Computed values

Crystal, Symmetry, experiment, Functional, Remark, Result
monoclinic thallium praseodymium copper oxide TlPr2CuO6, "P21/c, monoclinic", -, r²SCAN, 4f moments left out, max. atomic moment 0.96 μ_B; magnetization 0.00 T; energy of the lowest non-ferromagnetic order relative to the ferromagnetic state -38 meV per magnetic atom
orthorhombic rubidium manganese gold fluoride Rb3Mn2AuF12, "Pmm2, orthorhombic", -, r2SCAN+U, -, max. atomic moment 3.11 μ_B; magnetization 0.23 T
triclinic EuB2OF6, "P1, triclinic", -, r2SCAN+rVV10, the magnetic order is undecided, max. atomic moment 6.82 μ_B; magnetization 0.75 T; energy of the lowest non-ferromagnetic order relative to the ferromagnetic state 0.0 meV per magnetic atom
rhombohedral sodium chromium vanadium fluoride NaCrVF6, "R3, rhombohedral", -, r²SCAN, -, max. atomic moment 2.32 μ_B; magnetization 0.00 T; energy of the lowest non-ferromagnetic order relative to the ferromagnetic state -11 meV per magnetic atom
rhombohedral calcium iron platinum oxide CaFe2PtO6, "R3, rhombohedral", -, r²SCAN, -, max. atomic moment 3.85 μ_B; magnetization 0.00 T; energy of the lowest non-ferromagnetic order relative to the ferromagnetic state -130 meV per magnetic atom
orthorhombic copper iron iodide CuFeI4, "I222, orthorhombic", -, r2SCAN+rVV10, -, max. atomic moment 3.62 μ_B; magnetization 0.00 T; energy of the lowest non-ferromagnetic order relative to the ferromagnetic state -19 meV per magnetic atom
CrO2H, R-3m, -, r2SCAN+rVV10, -, max. atomic moment 2.40 μ_B; magnetization 0.00 T; energy of the lowest non-ferromagnetic order relative to the ferromagnetic state -22.7 meV per magnetic atom
Au2MnAl, Fm-3m, saturation magnetisation = 0.406 T (0 K), GGA-PBE, -, max. atomic moment 3.79 μ_B; magnetization 0.69 T; magnitude of the spin polarisation of the Fermi-level density of states 31 %; energy of the lowest non-ferromagnetic order relative to the ferromagnetic state 65 meV per magnetic atom
Ba5LaNi2O10, Fmm2, -, r2SCAN+U, the magnetic order is undecided, max. atomic moment 1.85 μ_B; magnetization 0.00 T; magnitude of the spin polarisation of the Fermi-level density of states 0.0 %; energy of the lowest non-ferromagnetic order relative to the ferromagnetic state -3 meV per magnetic atom
trigonal Eu3Mg2P2Br4, "P-3m1, trigonal", -, r2SCAN+rVV10, the magnetic order is undecided, max. atomic moment 6.88 μ_B; magnetization 0.77 T; energy of the lowest non-ferromagnetic order relative to the ferromagnetic state 0.0 meV per magnetic atom
Ti2Fe2Ru2SnSb, R-3m, -, r²SCAN, -, max. atomic moment 1.74 μ_B; magnetization 0.00 T; magnitude of the spin polarisation of the Fermi-level density of states 0.0 %; energy of the lowest non-ferromagnetic order relative to the ferromagnetic state -43 meV per magnetic atom
Zr4CoNi, I422, -, r²SCAN, -, max. atomic moment 0.72 μ_B; magnetization 0.00 T; magnitude of the spin polarisation of the Fermi-level density of states 0.0 %; energy of the lowest non-ferromagnetic order relative to the ferromagnetic state -9 meV per magnetic atom
MgMn5As4, Cm, -, r²SCAN, -, max. atomic moment 4.12 μ_B; magnetization 0.00 T; energy of the lowest non-ferromagnetic order relative to the ferromagnetic state -370 meV per magnetic atom
Ba3Cr4Mn2As6, I4/mmm, -, GGA-PBE, -, max. atomic moment 3.30 μ_B; magnetization 0.00 T; magnitude of the spin polarisation of the Fermi-level density of states 0.0 %; energy of the lowest non-ferromagnetic order relative to the ferromagnetic state -188 meV per magnetic atom
MnO(OH), Pna21, -, r2SCAN+U+rVV10, the magnetic order is undecided, max. atomic moment 3.41 μ_B; magnetization 1.26 T; energy of the lowest non-ferromagnetic order relative to the ferromagnetic state 1 meV per magnetic atom
trigonal gold aluminum chromium oxide Au2AlCrO4, "P-3m1, trigonal", -, r2SCAN+U, -, max. atomic moment 2.42 μ_B; magnetization 0.00 T; energy of the lowest non-ferromagnetic order relative to the ferromagnetic state -9 meV per magnetic atom
EuSO4, Cmcm, -, r²SCAN, the magnetic order is undecided, max. atomic moment 6.79 μ_B; magnetization 0.94 T; energy of the lowest non-ferromagnetic order relative to the ferromagnetic state 0.0 meV per magnetic atom
tetragonal lithium scandium uranium nitride Li7Sc2U2N8, "I4/mmm, tetragonal", -, r²SCAN, -, max. atomic moment 0.08 μ_B; magnetization 0.04 T; magnitude of the spin polarisation of the Fermi-level density of states 50 %; energy of the lowest non-ferromagnetic order relative to the ferromagnetic state 18 meV per magnetic atom
tetragonal calcium lanthanum manganese oxide Ca2LaMn2O7, "I4mm, tetragonal", -, r2SCAN+U, the magnetic order is undecided, max. atomic moment 3.04 μ_B; magnetization 0.57 T; magnitude of the spin polarisation of the Fermi-level density of states 100 %; energy of the lowest non-ferromagnetic order relative to the ferromagnetic state 3 meV per magnetic atom
Ca4MnO5, C2/m, -, r2SCAN+U, -, max. atomic moment 4.35 μ_B; magnetization 0.00 T; energy of the lowest non-ferromagnetic order relative to the ferromagnetic state -2 meV per magnetic atom
triclinic IrXeF7, "P1, triclinic", -, r2SCAN+D4, the magnetic order is undecided, max. atomic moment 0.89 μ_B; magnetization 0.15 T; energy of the lowest non-ferromagnetic order relative to the ferromagnetic state 0.0 meV per magnetic atom
monoclinic iron oxide FeO, "P2, monoclinic", "FeO (Fm-3m): ordered moment = 4.03 μB (for Fe, for the composition Fe₀.₉₉O, at 8 K, by neutron diffraction, on a powder)", r2SCAN+U, -, max. atomic moment 3.40 μ_B; magnetization 0.00 T; energy of the lowest non-ferromagnetic order relative to the ferromagnetic state -45.2 meV per magnetic atom
monoclinic nickel vanadium oxide Ni2V4O13, "C2/m, monoclinic", -, r2SCAN+U, -, max. atomic moment 0.95 μ_B; magnetization 0.00 T; energy of the lowest non-ferromagnetic order relative to the ferromagnetic state -21 meV per magnetic atom
cubic intermetallic MnNiCuIn, "F-43m, cubic", -, r²SCAN, -, max. atomic moment 3.91 μ_B; magnetization 0.88 T; magnitude of the spin polarisation of the Fermi-level density of states 21 %; energy of the lowest non-ferromagnetic order relative to the ferromagnetic state 64 meV per magnetic atom